Q: What does DFT-PBEsol give for B11 ZrAg (P4/nmm, No. 129) (uniaxial [110] strain of +1.2%)?
A: The electron-phonon coupling constant λ is 0.273 and the electrons' mean free path at 300 K is 8.937 nm.

Task: estimate the DFT (LDA) result for PbSnSSe (R3m, No. 160).
Answer: energy of formation -0.49 eV per atom

Q: What does DFT (r2SCAN) give for TaRuN (P4/nmm)?
A: The volume is 11.9 Å³ per atom.

Q: What does DFT-PBE give for cadmium diarsenide (I4₁22, No. 98) (at a pressure of 1.5 GPa)?
A: The volume is 25.6 Å³ per atom.

Q: What does DFT-PBEsol give for LaFe₂P₂ (I4/mmm, No. 139)?
A: The elastic constant C33 is 132.0 GPa, the elastic constant C44 is 93.94 GPa, the Poisson's ratio (Hill average) is 0.240, the longitudinal speed of sound in a polycrystal is 6.045 km/s, the transverse speed of sound in a polycrystal is 3.537 km/s and the elastic Debye temperature is 470.5 K.

Task: estimate the MS2 result for Ge₃Si (P-4m2, No. 115).
Answer: energy of formation 0.02 eV per atom

When unstrained TiN (Fm-3m) is measured, the volume is 9.51 Å³/atom (diffraction).
Q: What does DFT (r2SCAN) give for titanium(III) nitride (uniaxial [001] strain of +3.6%)?
A: The volume is 9.7 Å³ per atom.

As measured, Ga2AlN3 (alloy, P63mc) has a band gap of 4.09 eV (film, photoluminescence peak).
Q: What does PBE+D3 give for Ga₂AlN₃ (P3m1, No. 156)?
A: The calculated smallest direct gap is 2.316 eV.

Q: What does PET-OMAD-S+D3(BJ) (machine-learned potential) give for antifluorite diberyllium carbide (uniaxial [111] strain of -0.8%)?
A: The energy relative to the unstrained cell is 0.622 meV/atom and the uniaxial stress, positive in tension is -3.876 GPa.

Task: estimate the DFT-PBEsol result for TiIrNiAl (P4mm, No. 99).
Answer: resistivity times mean free path, ρλ (mean over directions) 8.831 10⁻¹⁶ Ω m², resistivity times mean free path, ρλ (in the basal plane) 9.070 10⁻¹⁶ Ω m², resistivity times mean free path, ρλ (along c) 8.388 10⁻¹⁶ Ω m², Poisson's ratio (Hill average) 0.332, longitudinal speed of sound in a polycrystal 5.506 km/s and transverse speed of sound in a polycrystal 2.759 km/s

Q: What does DFT-PBEsol give for GaAl2As2Sb (I-4m2)?
A: The lattice constant a is 4.132 Å, the lattice constant c is 17.51 Å, the density is 4.392 g/cm³ and the mean distance to the nearest neighbour is 2.507 Å.

Task: estimate the PET-OMAD-S (machine-learned potential) result for ZrW2 (Fd-3m).
Answer: longitudinal speed of sound in a polycrystal 4.674 km/s, transverse speed of sound in a polycrystal 2.278 km/s and elastic Debye temperature 289.9 K

Q: What does PBE+D3(BJ) give for B2NP (Cm) (-0.75% uniaxial strain along [010])?
A: The bulk modulus is 195 GPa.

Q: What does DFT-PBEsol give for Cu4Br3Cl (P-43m)?
A: The bulk modulus is 56 GPa.

Q: What does DFT (LDA) give for germanium disulphide-II?
A: The mean electron mass is 0.63 electron masses.

In the lab, CaMg2N2 (P-3m1) shows a band gap of 3.2 eV (trigonal P-3m1, powder, 300 K, diffuse reflectance).
Task: estimate the GW (G0W0@PBE) result for calcium magnesium nitride (P-3m1, No. 164).
Answer: calculated band gap 3.20 eV